Calculated properties

When rock-salt SrS [Fm-3m, cubic] is calculated with MACE-MPA-0+D3(BJ) (machine-learned potential), the bulk modulus is 53 GPa. As measured, it has a bulk modulus of 58 GPa (powder).
When ordered AlP0.25As0.75 [R3m, rhombohedral] is calculated with r2SCAN, the calculated E_g^dir is 2.613 eV.
We ran PBEsol on L12 YIn3 ((001) biaxial strain, ε_∥ = +1%, ε_⊥ = 0) and found that its electronic DOS in a window of about ±0.2 eV centered on the Fermi energy is 0.444 states/eV per atom, its average electron speed at the Fermi level is 7.318 10⁵ m/s, its directionally averaged bare plasma frequency is 6.373 eV, its in-plane Drude plasma frequency is 6.272 eV, its Drude plasma energy ħω_p along the c axis is 6.569 eV and its direction-averaged ρλ is 11.00 10⁻¹⁶ Ω m².
We ran PBEsol on Mo3ZrN4 [P-6m2, hexagonal] and found that its density is 8.789 g/cm³, its mean nearest-neighbour (NN) spacing is 2.142 angstrom, its unit-cell edge length a is 2.936 angstrom, its c is 11.01 angstrom and its average of the 6 shortest interatomic distances from the Mo site is 2.148 angstrom.
We ran r2SCAN on cubic diamond (C) (at 10 GPa) and found that its calculated E_g^dir is 5.905 eV. Measurements on C (Fd-3m) at ambient pressure find a smallest direct gap of 7.3 eV (ultraviolet reflectance with Kramers-Kronig analysis).
When B3As2Sb [P3m1, trigonal] is calculated with HSE06, the calculated E_g^dir is 2.372 eV.
When wurtzite InP is calculated with PBEsol, the density is 4.770 g/cm³, the mean nearest-neighbour (NN) spacing is 2.543 angstrom, the unit-cell edge length a is 4.149 angstrom, the c is 6.810 angstrom and the average of the 4 shortest interatomic distances from the P site is 2.545 angstrom. In the lab, InP (P63mc) shows a = 4.142, c = 6.801 Å (nanostructure, X-ray diffraction). In the lab, InP (cubic -43m, F-43m) shows a density of 4787 kg/m³.
We ran PBE on SnPb3Te4 [Pm-3m, cubic] and found that its bulk modulus is 40 GPa.
We ran GW (G0W0 from PBE) on zinc-blende ZnSe [F-43m, cubic] (+2.4% (001) biaxial strain) and found that its calculated E_g^dir is 2.182 eV. When unstrained ZnSe (F-43m) is measured, the band gap is 2.58 eV (298 K).
When TiS2 [I41/amd, tetragonal] is calculated with PBE (remark: doubtful: it includes the strain energy of another functional's geometry), the ΔH_f is -1.14 eV atom⁻¹. Measurements on TiS2 (P-3m1) find a formation enthalpy of -426.9 kJ/mol (powder, combustion calorimetry).
We ran PET-OMAD-S (machine-learned potential) on B2 CaCd [Pm-3m, cubic] (remark: without LO-TO splitting) and found that its top zone-centre optical mode is 151 cm^-1.
When Cu3Au-type Pt3Sn (at 6 GPa) is calculated with PBEsol, the electronic DOS in a window of about ±0.2 eV centered on the Fermi energy is 0.300 states/eV per atom, the average electron speed at the Fermi level is 3.174 10⁵ m/s, the G_VRH is 77.92 GPa, the Young's modulus E in the Hill approximation is 212.7 GPa, the C11 is 345.5 GPa and the C12 is 221.7 GPa.
When rock-salt PbSe is calculated with vdW-DF-C09, the average volume per atom is 29.1 Å³ per atom. Measurements on it find a volume of 28.71 Å³/atom (diffraction).
We ran PET-OMat-S (machine-learned potential) on Ga2AlPAs2 [I-4m2] and found that its lowest zone-center optical phonon frequency (negative if imaginary) is 78.76 cm^-1.
When B2 CsBr is calculated with PBEsol, the G_VRH is 9.51 GPa, the Young's modulus E in the Hill approximation is 23.79 GPa, the C11 is 31.24 GPa, the C12 is 8.19 GPa and the C44 is 8.36 GPa. Experiment gives it a shear modulus of 8.8 GPa, a Young's modulus of 22.2 GPa (polycrystal, 300 K, Hill average computed from single-crystal elastic constants), a C11 of 31 GPa (cesium chloride, single crystal), a C12 of 8.07 GPa (CsCl type, single crystal, 298 K) and a C44 of 7.521 GPa (300 K).
When rock-salt CaO [Fm-3m] is calculated with GW (G0W0 from LDA), the calculated VBM–CBM gap is 6.12 eV. When it is measured, the band gap is 6.9 eV (rocksalt).